Calculated properties

crystal & symmetry & system & method & cell volume per atom [A^3/atom] & experimental value \\
\hline
chalcopyrite AgGaS$_2$ & #122 & - & PET-OMAD-S (machine-learned potential) & 21 & volume 21.15 Å³/atom (diffraction) \\
Sn3Ge3N8 & Pm & +2% biaxial strain in the (001) plane & PET-MAD-S 1.6 (machine-learned potential) & 15 & - \\
ordered InP$_{0.625}$As$_{0.375}$ & #6 & uniaxial strain ε = +1.6% along [100] & GFN1-xTB (tight binding) & 27 & - \\
In$_5$GaN$_6$ & #156 & (0001) in-plane biaxial strain of +3% & GFN1-xTB (tight binding) & 17 & - \\
HfRh3 & Pm-3m & at 10 GPa & rSCAN & 14 & HfRh3 (Pm-3m) at ambient pressure: volume 14.96 Å³/atom (diffraction) \\
delta-NbN & - & - & r2SCAN meta-GGA & 11 & volume 10.47 Å³/atom (diffraction) \\
Zn$_2$PCl & #156 & - & PET-OMAD-S+D3(BJ) (machine-learned potential) & 21 & - \\
In$_2$ScAlN$_4$ & #8 & - & r2SCAN meta-GGA & 14 & - \\
PbSnO$_3$ & #87 & - & MACE-MPA-0 (machine-learned potential) & 18 & PbSnO3 (Fd-3m): volume 15.39 Å³/atom (diffraction) \\
cubic perovskite BaMoO$_3$ & #221 & - & SevenNet-l3i5 (machine-learned potential) & 14 & - \\
ordered Ta$_{0.5}$Nb$_{0.5}$P & #44 & - & DFT (PBE) & 16 & - \\
FeCoNi & #38 & (001) in-plane biaxial strain of -1.5% & DFT (PBEsol) & 10 & - \\
Fe$_2$RuNi & #10 & - & SevenNet-l3i5 (machine-learned potential) & 12 & - \\
HfN & #194 & P63/mmc before relaxation & PET-MAD-S 1.6 (machine-learned potential) & 11 & HfN (Fm-3m): volume 11.53 Å³/atom (diffraction) \\
Al$_4$P$_2$AsSb & #25 & uniaxial strain ε = +0.5% along [100] & GFN1-xTB (tight binding) & 22 & - \\
ZrGe$_2$SiO$_8$ & #5 & - & DFT (PBEsol) & 17 & - \\